KAlO2 [Pbca], -0.8% biaxial strain in the (001) plane
functional: r²SCAN
longest distance from O to its first shell of neighbours: 1.761 Å
strain normal to the (001) plane: 0.721 %

inverse Heusler Fe2CoSi
functional: LDA
orbital moment of the most magnetic element: 0.024 μB

AgCuGa2Te3Se [Pc]
functional: PET-MAD-S 1.6+D3(BJ) (machine-learned potential)
bulk modulus: 51 GPa

Pb3STe2 [P3m1]
functional: evGW0@PBEsol
calculated smallest direct gap: 1.135 eV

In4SrAs2 [R-3m], on the lattice of Li4SrAs2
functional: mBEEF
density of states within about 0.2 eV of the Fermi level: 0.582 states/eV per atom

CaFeSi2 [Cmcm], pressurized to 10 GPa
functional: PBEsol
lattice constant a: 3.930 Å
lattice constant b: 16.44 Å
lattice constant c: 3.760 Å
density: 4.157 g/cm³
mean distance to the nearest neighbour: 2.403 Å
shortest distance from Fe to its first shell of neighbours: 2.219 Å

In7GaSe4S4 [P3m1], (0001) biaxial strain, ε = +3%
functional: HSE06+D3(BJ)
calculated band gap: 0.88 eV

TaSn3Se8 [P3m1]
functional: HSE06
remark: doubtful: it includes the strain energy of another functional's geometry
formation energy: -0.47 eV per atom

In4NSb3 [I222]
functional: r²SCAN
remark: doubtful: it includes the strain energy of another functional's geometry
formation energy: 0.22 eV per atom

15R-carborundum [R3m], uniaxial strain ∥ [1-100]: +1.6%, transverse dimensions constant
functional: GFN1-xTB (tight binding)
hole mass (harmonic mean over directions): 1.064 m_e
energy relative to the unstrained cell: 3.527 meV/atom
uniaxial stress, positive in tension: 6.190 GPa
expt.: unstrained SiC (6H, P63mc): hole mass 1 m_e (single overall value)

PbF4 [C2/c]
functional: PET-MAD-S 1.6+D3(BJ) (machine-learned potential)
formation energy: -2.06 eV per atom
expt.: PbF4 (I4/mmm): formation enthalpy -225 kcal/mol, or -1.95 eV/atom (298 K)

Ir3Ni2 [I4/mmm]
functional: PET-OMat-S (machine-learned potential)
lowest optical phonon at the zone centre (negative if imaginary): 79.41 cm⁻¹

RbTe [Pbam], uniaxial strain ε = +2.4% along [100]
functional: r²SCAN
hole mass (harmonic mean over directions): 0.661 m_e
energy relative to the unstrained cell: 1.162 meV/atom
uniaxial stress, positive in tension: 0.378 GPa

GaSc3N3As [P3m1]
functional: LDA
formation energy: -1.19 eV per atom

Cd3Be2Se5 [Imm2]
functional: PBEsol
formation energy: -0.61 eV per atom

RuPtCuAl6 [P4mm]
functional: HSE12s
calculated band gap: 0.00 eV

Y5Cu4Al [P4/mmm], same cell size and shape as Sc5Cu4Al
functional: PBEsol
elastic constant C33: 192.7 GPa
elastic constant C44: 73.31 GPa
Poisson's ratio (Hill average): 0.348
longitudinal speed of sound in a polycrystal: 5.576 km/s
transverse speed of sound in a polycrystal: 2.695 km/s
elastic Debye temperature: 350.5 K

Ti3Cr5 [Im-3m]
functional: r²SCAN
remark: doubtful
volume: 14.4 Å³ per atom

Pd8Sn3 [C2/m], uniaxial strain ε = +3% along [100]
functional: r²SCAN
longest distance from Pd to its first shell of neighbours: 2.947 Å
mean transverse strain: -1.290 %

Hf7Si [I4/mmm]
functional: PBEsol
formation energy: -0.03 eV per atom

WCr10 [C2/m]
functional: PET-OMat-S (machine-learned potential)
lowest optical phonon at the zone centre (negative if imaginary): 102.7 cm⁻¹

InSbSSe2 [P3m1], uniaxial strain ε = -0.5% along [11-20]
functional: OFR2
electron effective mass: 0.17 electron masses

auric chloride (AuCl3) [P21/c]
functional: r2SCAN+D3(BJ)
remark: doubtful: two programs disagree under rev-vdW-DF2
lattice constant b: 10.98 Å
expt.: a = 6.57, b = 11.04, c = 6.44 Å (X-ray cell quoted from Acta Cryst. 11, on the paper's own axes)

FeNi4Cu2 [C2/m]
functional: PET-OMat-S (machine-learned potential)
bulk modulus: 170 GPa